Q: What does DFT-PBEsol give for VTa3O10 (space group #6)?
A: The shortest O–X distance (X in the first shell) is 1.762 Å and the first-shell O bond distance (max.) is 2.185 Å.

Task: estimate the revPBE result for α-Ti (space group #194) (+5.4% shear deformation between [0001] and [1-100]) (remark: doubtful: differences from other cells or methods may come from unequal k-meshes, smearings or other settings; without LO-TO splitting).
Answer: top zone-centre optical mode 184 cm-1

Q: What does DFT-PBE give for HfSi2N4 (space group #9) (-1.2% uniaxial strain parallel to [100])?
A: The average electron effective mass is 0.49 m₀.

Q: What does DFT (LDA) give for AlB5N6 (space group #187)?
A: The calculated energy band gap is 2.41 eV.

Q: What does DFT-PBE give for PbTi2SnSe6 (space group P4/mmm) (remark: doubtful)?
A: The density of states N(E) averaged over approximately E_F ± 0.2 eV is 0.449 states/eV per atom.

Experiment gives SiO2 (P42/mnm) an optical gap of 8.75 eV (single crystal, 290 K, optical absorption threshold).
Q: What does PBE+D2 give for stishovite (SiO2) (space group #136)?
A: The calculated min. direct gap is 5.081 eV.

Q: What does PBE+D3(BJ) give for Ti2SSeTe2 (space group #156)?
A: The E_form is -0.98 eV/atom.

Task: estimate the PBEsol+D3(BJ) result for AgCsO (space group #139) (initial symmetry I-4m2) (remark: doubtful: it includes the strain energy of another functional's geometry).
Answer: ΔE (vs. I4/mmm phase) 0.02 meV/atom